Computed values

compound & space group & system & functional & remark & result & measured \\
\hline
trigonal CdHgZn$_2$Se$_4$ & P3m1, #156 & [11$\bar{2}$0], [1$\bar{1}$00] shear strain component = +6.75% & GGA-PBEsol & - & ΔE vs. the undeformed cell 6.344 meV/atom; shear stress 1.176 GPa & - \\
tetragonal CaCuGe & P4/nmm, #129 & - & AM05 & - & calculated electronic band gap 0.00 eV & - \\
Tl2SnSTe2 & P3m1 & - & PET-OMAD-S (machine-learned potential) & - & minimum optical phonon frequency ω$_{min}$ at the Γ point (imaginary modes negative) 46.61 cm⁻¹ & - \\
K2YInO4 & P2/m & - & SevenNet-0 (machine-learned potential) & - & mean atomic volume 15.9 Å³/atom & - \\
cubic VMoIr$_6$ & Fm$\bar{3}$m, #225 & - & r²SCAN & - & mean atomic volume 14.2 Å³/atom & - \\
InSe & C2/m & -4.5% uniaxial strain along [001] & vdW-DF2 & - & mean atomic volume 31.6 Å³/atom & - \\
trigonal SiP & P$\bar{3}$m1, #164 & +0.5% biaxial strain parallel to (0001) & PET-OMat-S+D3(BJ) (machine-learned potential) & - & κ$_l$,avg (300 K) 58.30 W m-1 K-1; κ$_{ph}$(300 K) perpendicular to the c axis 84.55 W m-1 K-1; c-axis phonon thermal conductivity κ$_{ph}$ at T = 300 K 5.777 W m-1 K-1; isotopically pure lattice thermal conductivity κ$_{pure}$ at 300 K, averaged over x, y and z 59.77 W m-1 K-1 & - \\
MgCdSe2 & R3m & -2.4% uniaxial strain along [0001] & HSE & - & calculated lowest direct bandgap 2.343 eV; ΔE vs. the undeformed cell 3.442 meV/atom; σ$_{uniaxial}$ (tensile > 0) -1.463 GPa & - \\
cubic RhPb$_2$ & Fm$\bar{3}$m, #225 & - & r²SCAN & - & mean atomic volume 24.1 Å³/atom & RhPb2 (I4/mcm): volume 21.64 Å³/atom (diffraction) \\
beta-PtI2 & P21/c & - & GGA-PBEsol & doubtful & directionally averaged long-wavelength refractive index 3.434 & - \\
tetragonal Al$_5$P$_2$As$_2$Sb & I$\bar{4}$m2, #119 & - & PET-OMAD-S (machine-learned potential) & without LO-TO splitting & highest phonon wavenumber at q = 0 (without LO–TO splitting) 429 cm⁻¹ & - \\
monoclinic Ba$_2$AuIn$_3$ & Cm, #8 & - & MS-PBEl & - & density of electronic states g(E) within roughly 0.2 eV on either side of the Fermi level 0.658 states/eV per atom & - \\
rhombohedral HfCoNiSi$_3$ & R3m, #160 & -1% biaxial strain parallel to (0001) & r²SCAN & without LO-TO splitting & highest phonon wavenumber at q = 0 (without LO–TO splitting) 358 cm⁻¹ & - \\
CdI2-type GeI2 & P-3m1 & - & r2SCAN+rVV10 & - & minimum optical phonon frequency ω$_{min}$ at the Γ point (imaginary modes negative) 59.97 cm⁻¹ & - \\
K5AuO2S & P4/mmm & - & HSE03+SOC & - & C$_{13}$ 15.43 GPa; C$_{33}$ 72.19 GPa; C$_{44}$ 7.94 GPa; Poisson's ratio (Voigt–Reuss–Hill average) 0.299; longitudinal acoustic velocity (polycrystalline average) 3.786 km s⁻¹; polycrystalline transverse sound velocity 2.026 km s⁻¹ & - \\
tetragonal PoGa$_2$S$_4$ & I4/m, #87 & - & LDA & - & hole eff. mass (directional harmonic avg.) 0.662 m_0; Voigt–Reuss–Hill shear modulus 22.84 GPa; aggregate Young's modulus Y (VRH) 53.20 GPa; C$_{11}$ 58.56 GPa; C$_{12}$ -7.71 GPa & - \\
rhombohedral AlBAsSb & R3m, #160 & - & r²SCAN & doubtful: the cell's symmetry or starting geometry may have kept it from a lower structure & mean atomic volume 21.3 Å³/atom & - \\
SrCa3S4 & P4/mmm & -0.75% uniaxial strain along [110] & r2SCAN+D3(BJ) & - & calculated electronic band gap 2.76 eV & - \\
AlBNP & P3m1 & at 15 GPa & vdW-DF-cx & - & mean atomic volume 10.8 Å³/atom & - \\
cubic ZnTe & - & ε$_{biax}$ = +2.25% in the (111) plane, all other strains zero & HSE & - & calculated lowest direct bandgap 1.919 eV & unstrained ZnTe (zinc blende, F-43m): band gap 2.25 eV \\
Sr4Ti3O10 & I4/mmm & -1% biaxial strain in the (001) plane & r²SCAN & - & ΔE vs. the undeformed cell 2.723 meV/atom; average of the two in-plane principal stresses (tension taken as positive) -3.531 GPa & - \\
tetragonal Pt$_2$Pd$_3$ & I4/mmm, #139 & +1% biaxial strain parallel to (110) & GGA-PBEsol & - & mean atomic volume 14.8 Å³/atom & - \\
monoclinic Al$_3$GaP$_2$Sb$_2$ & C2, #5 & - & GGA-PBEsol & doubtful & electron band mass 0.43 m_0 & - \\
NbMoW10 & P-1 & - & GGA-PBEsol & - & bulk modulus 307 GPa & - \\
orthorhombic Ge$_7$C & Amm2, #38 & - & HSE & - & formation energy per atom 0.36 eV atom⁻¹ & - \\
1T-HfSe$_2$ & P$\bar{3}$m1, #164 & -0.8% strain applied along the [1$\bar{1}$00] axis & rVV10 & - & minimum optical phonon frequency ω$_{min}$ at the Γ point (imaginary modes negative) 82.58 cm⁻¹ & - \\
Ca4SeTe3 & Cmmm & - & GGA-PBEsol & - & formation energy per atom -1.73 eV atom⁻¹ & - \\
tetragonal Sr$_4$ZnIn & P4/mmm, #123 & - & HSE12s & - & density of electronic states g(E) within roughly 0.2 eV on either side of the Fermi level 0.733 states/eV per atom & - \\
tetragonal MnSnN$_2$ & I$\bar{4}$2d, #122 & - & PET-OMat-S (machine-learned potential) & not the ground state & mean atomic volume 14.5 Å³/atom & - \\
SrPdSn2Si & I4mm & - & HSE & - & calculated electronic band gap 0.00 eV & - \\
zinc-blende MgSe & F-43m & - & GGA-PBEsol & - & bulk modulus 48 GPa & MgSe (Fm-3m): bulk modulus 62.8 GPa (powder, energy-dispersive X-ray diffraction under pressure) \\
rhombohedral SrPbF$_6$ & R$\bar{3}$m, #166 & at the lattice parameters of SrGeF$_6$ & HSE & - & ⟨d$_{NN}$⟩ 2.084 Å; average nearest-neighbor distance at the 6-coordinate Pb site 2.014 Å & - \\